DFT results

According to RPBE, the (001) face of rutile HfO2 (8.0 Å film) has a calculated lowest direct band-gap energy E_dir of 3.189 eV. Experimentally, bulk HfO2 (phase not stated) has a smallest direct gap of 5.9 eV. At the HSE06@PBE level, the (001) face of tetragonal lithium aluminum oxide (LiAlO2) [P41212] (7.9 Å film) shows a calculated lowest direct band-gap energy E_dir of 5.400 eV. At the HSE06@PBE level, the (111) surface of Cs2ZrI6 [Fm-3m] (6.7 Å film) shows a calculated lowest direct band-gap energy E_dir of 3.266 eV. According to r2SCAN+D3(BJ), a sheet of Janus SnSSe [P3m1] (1 layer) has a calculated lowest direct band-gap energy E_dir of 1.671 eV. According to HSE06 hybrid DFT, the (0001) face of hexagonal potassium phosphide (K3P) [P63/mmc] (5.1 Å film) has a calculated lowest direct band-gap energy E_dir of 0.762 eV. At the DFT (PBEsol) level, the (010) surface of Ti2N2O [Cmc21] (12.0 Å film) shows a calculated lowest direct band-gap energy E_dir of 2.045 eV. At the HSE06 hybrid DFT level, tetragonal indium tungsten oxide (In2WO6) [P42/mnm] shows a calculated lowest direct band-gap energy E_dir of 2.943 eV. At the HSE06@PBE level, the (11-20) face of w-BN [P63mc] (12.7 Å film) shows a calculated lowest direct band-gap energy E_dir of 5.771 eV. In the lab, BN (hexagonal (layered), P63/mmc) shows a smallest direct gap of 6.42 eV (film, 300 K, photocurrent excitation spectroscopy).